crystal & symmetry & system & expt. & method & remark & result \\
\hline
Ba2MgBr6 & P-3m1 & - & - & PBE & - & volume 35.3 Å³/atom \\
TaMoN2 & P-6m2 & at 6 GPa & - & RPBE & - & density of states within about 0.2 eV of the Fermi level 0.393 states/eV per atom \\
Pb2HfTiO6 & Amm2 & - & - & r²SCAN & doubtful & electron effective mass 1.18 m_e \\
NbMoS4 & P-6m2 & - & - & GFN1-xTB (tight binding) & - & theoretical band gap 0.00 eV \\
Al$_{2}$PSb & R3m, No. 160 & biaxial ε$_{∥}$ = +1%, (0001) plane & - & r²SCAN+rVV10 & - & volume 25.0 Å³/atom \\
Co$_{3}$PdSi$_{4}$ & R3, No. 146 & external pressure of 4 GPa & - & PBEsol & - & volume 11.2 Å³/atom \\
RuPt3Ni4Si8 & Pm & - & - & PET-OMat-S (machine-learned potential) & without LO-TO splitting & highest zone-center phonon 466 cm-1 \\
Cs2NaYCl6 & P4/mmm & at 8 GPa & - & r²SCAN & - & lattice constant a 7.061 Å; lattice constant c 5.074 Å; density 3.875 g/cm³; mean distance to the nearest neighbour 2.709 Å; mean distance from the Y site to its 6 nearest neighbours 2.515 Å \\
VMnZnAl9 & P-6m2 & - & - & SevenNet-0 (machine-learned potential) & - & elastic constant C44 9.09 GPa \\
MgCdTe$_{2}$ & P4/mmm, No. 123 & -1.5% uniaxial deformation along [001] & - & PET-OMAD-S (machine-learned potential) & - & energy relative to the unstrained cell 1.909 meV/atom; uniaxial stress, positive in tension -1.591 GPa \\
cubic Cu$_{2}$Se & - & - & band gap = 1.2 eV (fluorite, 300 K, direct, uncertain) & r²SCAN+D3(BJ) & - & theoretical band gap 0.00 eV \\
NbTaC$_{2}$ & P4/mmm, No. 123 & - & - & PBEsol & - & elastic constant C13 132.1 GPa; elastic constant C33 740.2 GPa; elastic constant C44 178.0 GPa; Poisson's ratio (Hill average) 0.223; longitudinal speed of sound in a polycrystal 7.514 km/s; transverse speed of sound in a polycrystal 4.486 km/s \\
TaNb2N3 & Cm & -1.5% biaxial strain in the (001) plane & - & PBE & - & longest distance from N to its first shell of neighbours 2.267 Å; strain normal to the (001) plane 0.908 % \\
Mg$_{3}$FeSi$_{2}$O$_{8}$ & Pmc2$_{1}$, No. 26 & - & - & PBE+U & - & lattice constant a 6.089 Å; lattice constant b 4.804 Å; lattice constant c 10.40 Å \\
InGaPAs & R3m, No. 160 & - & - & PBE & - & volume 25.1 Å³/atom \\
full-Heusler CrRu2Al & Fm-3m & - & - & LDA & not the ground state & magnetic moment 0.23 μB/atom \\
Si$_{5}$C$_{4}$Ge & R3m, No. 160 & external pressure of 12 GPa & - & PBEsol & doubtful: the cell's symmetry or starting geometry may have kept it from a lower structure & volume 11.1 Å³/atom \\
Li2Pd & P6/mmm & - & volume = 14.09 Å³/atom (diffraction) & r²SCAN & - & volume 13.9 Å³/atom \\
Pt$_{3}$IrAl$_{4}$ & R3, No. 146 & -2% uniaxial deformation along [0001] & - & PBE & - & theoretical band gap 0.00 eV \\
SiO$_{2}$ & Imma, No. 74 & +1.6% (100) biaxial strain, out-of-plane dimension fixed & unstrained SiO2 (P42/mnm): highest zone-centre phonon = 966.2 cm⁻¹ (Raman) & PBE & without LO-TO splitting & highest zone-center phonon 1157 cm-1 \\
HfTa$_{3}$Si$_{4}$ & Pm, No. 6 & - & - & LAK & - & density of states within about 0.2 eV of the Fermi level 0.422 states/eV per atom \\
WCSe & - & sheet, +1.5% biaxial strain in its plane & - & PBEsol & - & energy relative to the unstrained cell 5.490 meV/atom; mean in-plane stress, positive in tension 2.653 N/m \\
Ca$_{2}$PCl & P3m1, No. 156 & - & - & PBEsol & - & theoretical smallest direct gap 2.030 eV \\
HfPtS$_{4}$ & P2/m, No. 10 & - & - & SCAN & - & theoretical smallest direct gap 1.224 eV \\
Hf$_{4}$Pt$_{3}$NiGe$_{4}$ & R3m, No. 160 & - & - & PBEsol & - & hole mass (harmonic mean over directions) 0.414 m_e \\
Mn$_{2}$NiV$_{6}$O$_{18}$ & P-1, No. 2 & - & - & PBE+U & - & volume 12.1 Å³/atom \\
WMoN2 & P3m1 & -1% biaxial strain in the (10-10) plane & - & LDA & - & density of states within about 0.2 eV of the Fermi level 0.336 states/eV per atom \\
HfSSe & P3m1, No. 156 & - & - & PBE+D3(BJ) & - & bulk modulus 38 GPa \\
wurtzite GaP & - & - & GaP (P63mc): band gap = 2.19 eV (nanostructure, film, 10 K, photoluminescence excitation) & SCAN & - & theoretical band gap 1.64 eV \\
TiO2-II & Pbcn & - & TiO2 (P42/mnm): volume = 10.41 Å³/atom (diffraction) & GFN1-xTB (tight binding) & - & volume 9.2 Å³/atom \\
pyrochlore Hg$_{2}$Ta$_{2}$O$_{7}$ & - & - & - & PW91+U & - & electron effective mass 0.19 m_e \\
WS$_{2}$ & - & 2D form, in-plane strain: -2%, biaxial & - & HSE06 & - & electron affinity 3.51 eV \\